LuGeAsTe4 (Pnma) | r2SCAN | computed energy band gap: 0.40 eV
Ag4CdP12 (P2_1/c, No. 14) | DD-r²SCANH with spin-orbit coupling | computed energy band gap: 1.19 eV
silver metagermanate (Ag2GeO3) (P2_12_12_1, No. 19) | HSE06 | computed energy band gap: 1.31 eV [expt.: Ag2GeO3 (phase not stated): band gap = 1.8 eV]
BiInSe3 (R3m, No. 160) | HSE06 | computed energy band gap: 1.22 eV [expt.: BiInSe3 (alloy, R-3m): band gap = 0.85 eV (film, optical)]
Sr2EuMgSi2O8 (P-1) | HSE06 | computed energy band gap: 2.97 eV
CsAg3Hg2SnAs4Te2Se10 (C2, No. 5) | HSE06 | computed energy band gap: 1.54 eV
indium monotelluride (InTe) (Pm-3m, No. 221) | r²SCAN+rVV10 | computed energy band gap: 0.00 eV [expt.: InTe (tetragonal TlSe-type, I4/mcm): band gap = 0.4 eV (77 K, scanning tunnelling spectroscopy)]
LiCu2TaS4 (P-42m, No. 111) | HSE06 | computed energy band gap: 2.90 eV
yttrium(III) selenide (Y2Se3) (R-3c, No. 167) | TASK | computed energy band gap: 3.19 eV
CsMg3GeBi (P4/nmm, No. 129) | HSE06 | computed energy band gap: 0.85 eV
Mg3CdPo4 (I-42m) | r²SCAN+rVV10 | computed energy band gap: 1.27 eV
CdZnSeS (R3m, No. 160) | HSE06 | computed energy band gap: 1.63 eV [expt.: Cd0.5Zn0.5S0.5Se0.5 (wurtzite, P63mc): band gap = 2.45 eV (film, 300 K, optical transmission)]
V2Rh2Ge9 (Imm2, No. 44) | HSE06 | computed energy band gap: 0.68 eV
BeCoSbS2 (Pca2_1, No. 29) | HSE06 | computed energy band gap: 1.67 eV
Mg4CuAg3Sb4 (I-42m, No. 121) | HSE06 | computed energy band gap: 0.00 eV
NaGeB3 (R-3m, No. 166) | DD-r²SCANH with spin-orbit coupling | computed energy band gap: 3.55 eV
AuAlO2 (P4_2/mmc, No. 131) | HSE06 | computed energy band gap: 2.07 eV
barium pyrocarbonate (BaC2O5) (C2/c, No. 15) | HSE06 | computed energy band gap: 6.80 eV
MgHgAs8 (P2_1, No. 4) | r2SCAN | computed energy band gap: 0.48 eV
RbKNaAlH2F4 (P4_2/mmc, No. 131) | r²SCAN+rVV10 | computed energy band gap: 6.29 eV
LiSrSb (Pnma, No. 62) | HSE06 | computed energy band gap: 1.18 eV
CO2 (Pa-3) | HSE06 | computed energy band gap: 8.53 eV
YCuF4 (P4/nbm, No. 125) | r2SCAN | computed energy band gap: 1.64 eV
ZnBe2Te3 (Cmc21) | HSE06 | computed energy band gap: 2.74 eV